Calculated properties

chalcopyrite cadmium tin arsenide (space group I-42d), +0.8% biaxial strain in the (110) plane; HSE06; volume per atom 29 Å³/atom
Cd2Si2AsP3 (space group C2); HSE06; formation energy per atom -0.3 eV atom⁻¹
indium vanadate (space group Cmcm), +0.75% biaxial strain in the (100) plane; PBEsol (remark: without LO-TO splitting); ω_max(Γ) 927 1/cm [experiment: unstrained InVO4 (Cmcm): highest zone-centre phonon = 918 cm⁻¹ (Raman)]
FrNa2TaO4 (space group I-42m); HSE06; formation energy per atom -2.2 eV atom⁻¹
RbCdInI6 (space group P312); PBEsol; Debye temperature from elastic constants 88.82 K
Ag2HgCl2Br2 (space group C2); evGW@r2SCAN; calculated energy band gap 3.6 eV
ScInAl2N4 (space group P-4m2); SevenNet-0 (machine-learned potential); c44 92.75 GPa; Hill-averaged Poisson ratio 0.313; longitudinal sound speed in the polycrystalline material 7.742 km s⁻¹; polycrystalline transverse sound velocity 4.038 km s⁻¹; Debye temperature from elastic constants 573.5 K
Y2Sc2InN5 (space group Immm); r2SCAN; formation energy per atom -1.6 eV atom⁻¹